DFT results

At the DFT-PBEsol level, Cs2KRbS6 (No. 8) shows a formation enthalpy of -0.86 eV atom⁻¹.
At the CHGNet 0.3.0 (machine-learned potential) level, cubic V3Si (-1% uniaxial strain along [110]) shows a ΔE vs. the undeformed cell of 0.565 meV atom⁻¹ and a uniaxial stress σ (positive in tension) of -1.438 GPa.
According to rev-vdW-DF2, PdO2F2 (No. 2) has a volume of 12.8 Å³/atom.
At the DFT-PBEsol level, MnPdNi (C2/m) (at 7.5 GPa) shows a total magnetic moment per atom of 1.44 μB/atom.
According to optB88-vdW, HfCo3B2 (No. 191) has a volume of 10.2 Å³/atom. As measured, it has a volume of 10.27 Å³/atom (diffraction).
At the DFT-PBEsol level, AgCo4NiGa2 (No. 166) shows a calculated energy gap of 0.00 eV.
According to DFT-PBEsol, Ba2PbGeO6 (No. 123) has a ρ_calc of 7.742 g/cm^3, an average nearest-neighbour interatomic distance of 2.149 Å, a lattice constant a of 4.131 Å, a length of lattice vector c of 8.175 Å and a mean bond length between the Pb site and its 6 nearest neighbours of 2.123 Å.
According to DFT (LDA), Cd6Rh2Pt (No. 164) (remark: doubtful: it includes the strain energy of another functional's geometry) has a formation enthalpy of -0.10 eV atom⁻¹.
According to DFT-r2SCAN, WCoNi2Si5 (Imm2) has a formation enthalpy of -0.24 eV atom⁻¹.
According to SevenNet-l3i5 (machine-learned potential), Sr4In6O12S (No. 217) has a formation enthalpy of -1.86 eV atom⁻¹.
According to DFT-HSE06, Li2MgI4 (No. 65) has a calculated energy gap of 4.41 eV.
According to DFT-HSE06, antifluorite Mg2Ge has a calculated energy gap of 0.53 eV. Experiment gives it a band gap of 0.57 eV (CaF2 type, indirect, optical).
At the PET-OMat-S (machine-learned potential) level, TaOsAgO6 (No. 149) (+2% biaxial strain in the (0001) plane) shows a ΔE vs. the undeformed cell of 7.820 meV atom⁻¹ and a mean in-plane stress σ_∥ (positive = tensile) of 4.771 GPa.
According to DFT-PBEsol, Al2MoO6 (No. 162) has a frequency of the lowest Γ-point optical mode (negative values denote imaginary frequencies) of 255.8 cm-1.
At the PBEsol+DMFT level, BaTiSe3 (P63/mmc) shows a largest long-lived d-shell local moment in the paramagnetic state of 0.065 μB, a largest instantaneous d-electron local moment of 1.469 μB and a quasiparticle mass enhancement factor m*/m_b of 1.054.
According to rev-vdW-DF2, MoTiTe4 (No. 187) has a near-Fermi-level density of states (DOS, window half-width ≈ 0.2 eV) of 0.347 states/eV per atom.